Simulation summary

When trigonal BaLuO6Br (space group #149) (at 3 GPa) is calculated with r2SCAN+D3(BJ)-ATM, the volume is 15.0 Å³ per atom. We ran LDA on theta-Al2O3 (under biaxial strain of +2% in the (001) plane) and found that its volume is 9.5 Å³ per atom. When unstrained Al2O3 (C2/m) is measured, the volume is 9.37 Å³/atom (diffraction). We ran r2SCAN on Cu2HgCl2Br2 (space group C2) and found that its volume is 25.9 Å³ per atom. When trigonal NaInS2 (space group #156) is calculated with HSE06, the volume is 23.2 Å³ per atom. In experiments on NaInS2 (R-3m), the volume is 20.76 Å³/atom (diffraction). When trigonal HfZr2SSe5 (space group #156) is calculated with rVV10, the volume is 25.4 Å³ per atom. When orthorhombic SiC (space group #65) is calculated with PBEsol+D3(BJ), the volume is 14.3 Å³ per atom. When SiC (R3m) is measured, the volume is 10.36 Å³/atom (diffraction). When rhombohedral Be3Cd2Zn2Te7 (space group #160) is calculated with PET-OMAD-S (machine-learned potential), the volume is 27.1 Å³ per atom. We ran OFR2 on tetragonal Au3AgBi2 (space group #139) and found that its volume is 23.3 Å³ per atom. When trigonal Mg2Zn2SSe3 (space group #156) is calculated with r2SCAN, the volume is 23.6 Å³ per atom. When CaAg3Ga2 (space group Cmmm) (+2% biaxial strain in the (001) plane) is calculated with MACE-MPA-0 (machine-learned potential), the volume is 20.8 Å³ per atom. We ran LDA on trigonal HfZrS4 (space group #164) (under biaxial strain of +1.5% in the (0001) plane) and found that its volume is 21.3 Å³ per atom. When In2Te3 (space group R-3c) is calculated with r2SCAN, the volume is 32.8 Å³ per atom. As measured, In2Te3 (F-43m) has a volume of 35.18 Å³/atom (diffraction). When La2PTe (space group R-3m) is calculated with LDA, the volume is 29.2 Å³ per atom. We ran PBEsol on orthorhombic PdO2F (space group #20) and found that its volume is 11.4 Å³ per atom. We ran PBEsol on TaRhCoZn (space group I-4m2) and found that its volume is 13.4 Å³ per atom. We ran HSE06 on trigonal K6O2S (space group #162) (at 3 GPa) and found that its volume is 26.9 Å³ per atom. We ran HSE06 on HfTiTa4 (space group F-43m) and found that its volume is 19.4 Å³ per atom. We ran PBEsol+D3(BJ) on trigonal K2PbSnBi2 (space group #156) and found that its volume is 36.1 Å³ per atom. When rhombohedral Sn2Ge2SSe3 (space group #160) (under uniaxial strain of -1.5% in the [11-20] direction) is calculated with r2SCAN, the volume is 25.4 Å³ per atom. When rhombohedral Li7TaO6 (space group #146) (under biaxial strain of -1.5% in the (11-20) plane) is calculated with SevenNet-0 (machine-learned potential), the volume is 9.4 Å³ per atom. We ran LDA on SrMgAuSi2 (space group I-4m2) and found that its volume is 19.5 Å³ per atom. When cubic TaIrGe (space group #216) is calculated with SCAN+rVV10, the volume is 17.3 Å³ per atom. We ran GFN1-xTB (tight binding) on rhombohedral SnSi6C2Ge5 (space group #160) and found that its volume is 20.0 Å³ per atom. When HfSSe (space group P3m1) (at 2 GPa) is calculated with r2SCAN+D3(BJ), the volume is 22.5 Å³ per atom.